Computed values

In the lab, undoped SiO2 (phase not stated) shows a band gap of 9.0 eV (300 K). When magnesium incorporated on the silicon sublattice (site 2 of 2) in coesite (silica) (1 in 8) is calculated with B3PW91, the computed widest DOS gap near the Fermi level EF is 4.907 eV, the computed gap between the highest occupied and lowest unoccupied levels is 2.184 eV, the total spin magnetic moment of the cell is 2 μB and the maximum local spin moment is 0.645 μB. We ran r2SCAN+SOC on Sr substituting for Ba (6-fold site) in Ba2Ca2PBiO (I4mm) (1 in 10) and found that its computed widest DOS gap near the Fermi level EF is 0.283 eV and its computed gap between the highest occupied and lowest unoccupied levels is 0.283 eV. We ran HSE06+D3 on selenium dioxide (Pmc21) and found that its computed widest DOS gap near the Fermi level EF is 5.202 eV and its computed gap between the highest occupied and lowest unoccupied levels is 5.202 eV. We ran HSE06 on MgCdZn2O4 (I-4) and found that its computed widest DOS gap near the Fermi level EF is 2.475 eV and its computed gap between the highest occupied and lowest unoccupied levels is 2.475 eV. We ran BLYP on the neutral strontium vacancy in cubic double perovskite strontium gallium tantalate (40-atom cell) and found that its computed widest DOS gap near the Fermi level EF is 4.178 eV and its computed gap between the highest occupied and lowest unoccupied levels is 0.000 eV. We ran MGGAC on Te substituting for As in Be2Si2P3As (C2) (1 in 6) and found that its computed widest DOS gap near the Fermi level EF is 1.671 eV and its computed gap between the highest occupied and lowest unoccupied levels is 0.000 eV. In the lab, undoped CuAlTe2 (I-42d) shows a band gap of 2.06 eV. When Hf substituting for Al in CuAlTe2 (I-42d) (10% Hf) is calculated with HSE06, the computed widest DOS gap near the Fermi level EF is 1.151 eV, the computed gap between the highest occupied and lowest unoccupied levels is 1.151 eV, the total spin magnetic moment of the cell is 1 μB and the maximum local spin moment is 0.571 μB. We ran LDA on a neutral gallium-on-aluminum antisite (site 2 of 2) in InGaAl2Sb4 (Amm2) (32-atom cell) and found that its computed widest DOS gap near the Fermi level EF is 0.254 eV and its computed gap between the highest occupied and lowest unoccupied levels is 0.254 eV. When SnGeSi4 (P3m1) is calculated with r2SCAN, the computed widest DOS gap near the Fermi level EF is 0.294 eV and the computed gap between the highest occupied and lowest unoccupied levels is 0.294 eV. We ran HSE06 on phosphorus incorporated on the selenium sublattice (site 2 of 2) in Zn8S3Se2Te3 (Pm) (1 in 4) and found that its computed widest DOS gap near the Fermi level EF is 1.718 eV and its computed gap between the highest occupied and lowest unoccupied levels is 0.000 eV. Measurements on CuGaO2 (Pna21) find a band gap of 1.47 eV (powder, diffuse reflectance absorption edge). When wurtzite-derived beta-copper gallium oxide is calculated with HSE06, the computed widest DOS gap near the Fermi level EF is 1.059 eV and the computed gap between the highest occupied and lowest unoccupied levels is 1.059 eV. We ran mBJ on a neutral phosphorus-on-aluminum antisite (4-fold site) in Al2NP (Pmn21) (32-atom cell) and found that its computed widest DOS gap near the Fermi level EF is 1.557 eV and its computed gap between the highest occupied and lowest unoccupied levels is 1.557 eV.